Computed values

| Crystal | Space group | Functional | Remark | Elastic constant C33 [GPa] | Elastic constant C44 [GPa] | Elastic constant C66 [GPa] | experiment |
|---|---|---|---|---|---|---|---|
| cubic sodium chlorate | - | vdW-DF3-opt2 | - | 60.4 | 13.5 | 13.5 | C44 = 11.56 GPa (single crystal) |
| Cr2AlC MAX phase | P63/mmc | revPBE+D3 | - | 393 | 154 | 154 | - |
| GdVO4 | I41/amd | PBE0 | - | 318 | 47.0 | 15.4 | - |
| FeCr2O4 | Fd-3m | r²SCAN+D3 | D3 may have made this false | 259 | 80.0 | 80.0 | C44 = 116.7 GPa (chromite, single crystal, 298 K) |
| rock-salt strontium selenide | - | HSE06+D3 | - | 121 | 22.5 | 22.5 | - |
| rock-salt RbI | Fm-3m | PBEsol | - | 27.4 | 2.8 | 2.8 | C44 = 2.8 GPa (295 K) |
| Tl3AsSe3 | R3m | revPBE | it relaxed far from the starting structure | 2.1 | 0.6 | 2.2 | C33 = 37.2 GPa (acoustic velocity), C44 = 8.15 GPa (acoustic velocity) |
| barium sulfate (BaSO4) | No. 62 | r²SCANh | - | 112 | 7.2 | 25.4 | - |
| RbTi2(PO4)3 | No. 167 | vdW-DF-cx | - | 226 | 81.6 | 49.2 | - |
| corundum-type titanium(III) oxide | - | PBE | - | 306 | 92.4 | 86.5 | - |
| AlB2-type ZrB2 | P6/mmm | r²SCANh | - | 455 | 265 | 270 | C33 = 436.1 GPa (single crystal, 300 K), C44 = 247.5 GPa (single crystal, 300 K), C66 = 255.4 GPa (single crystal, 300 K, rectangular parallelepiped resonance) |
| smithsonite (zinc carbonate) | No. 167 | vdW-DF2 | - | 136 | 34.1 | 56.4 | - |